We ran r2SCAN on CsK2Rb2F5 in C2/m, monoclinic ([001] axis strained uniaxially by -2%) and found that its strain energy per atom is 0.704 meV per atom and its longitudinal stress in uniaxial tension (+) or compression (−) is -0.503 GPa.
We ran DD-RSH-CAM on CsKSe in F-43m, cubic (cell parameters taken from CsKS) and found that its calculated minimum direct band gap is 4.506 eV.
We ran r2SCAN+rVV10 on SnMoS4 in Cm, monoclinic (biaxially strained by +4.5% in the (100) plane) (remark: doubtful: this method may have relaxed the cell to another structure than the given one; without LO-TO splitting) and found that its highest-frequency Γ mode without LO–TO splitting is 373 cm^-1.
When Li2MgCdBiSb in Pmm2, orthorhombic ([001], [100] shear strain component = +5.4%) is calculated with r2SCANh, the calculated minimum direct band gap is 1.102 eV.
We ran WC on MgCdHgZnS4 in Pm, monoclinic and found that its calculated energy gap is 1.17 eV.
When Sn5Ge4Pb3 in P3m1, trigonal is calculated with WC (remark: doubtful: it includes the strain energy of another functional's geometry), the formation enthalpy is 0.17 eV per atom.
We ran HSE06 on ScZrAg4Ga2 in P-6m2, hexagonal (cell parameters taken from ScZrPd4Ga2) and found that its calculated energy gap is 0.00 eV.
Experimentally, ZnGeO3 (R-3) has a = 4.957, c = 13.86 Å (ilmenite type, high-pressure phase). We ran r2SCAN on ilmenite-type ZnGeO3 in R-3 and found that its unit cell dimension a is 4.966 angstrom, its lattice parameter c is 13.85 angstrom, its D_calc is 6.264 g/cc, its average nearest-neighbor distance ⟨dNN⟩ is 1.896 angstrom, its shortest O–neighbor distance in the first coordination shell is 1.871 angstrom and its maximum first-shell bond length around oxygen is 1.993 angstrom.
When Li2MgZrSe4 in P2/m, monoclinic is calculated with r2SCAN, the lowest ω_opt(Γ) (< 0 if imaginary) is 62.60 cm^-1.
When Sr2H4Se3S in Cm is calculated with PET-MAD-S 1.6+D3(BJ) (machine-learned potential), the formation enthalpy is -0.96 eV per atom.
When MgBiAsO4 in Cm is calculated with r2SCAN, the average distance d_avg from Bi to the 3 nearest atoms is 2.139 angstrom and the average distance d_avg from As to the 3 nearest atoms is 1.922 angstrom.
In experiments on AlN (P63mc), the shear modulus is 131 GPa, the Young's modulus is 320 GPa (295 K, ultrasonic pulse-echo overlap), the C11 is 410 GPa, the C12 is 149 GPa, the C13 is 100 GPa and the C33 is 389 GPa (wurtzite, 298 K). When AlN is calculated with PET-OMAD-S (machine-learned potential), the polycrystalline shear modulus in the Voigt-Reuss-Hill approximation is 117.1 GPa, the VRH-averaged elastic modulus E is 292.1 GPa, the C11 is 370.1 GPa, the C12 is 130.8 GPa, the C13 is 93.82 GPa and the C33 is 362.1 GPa.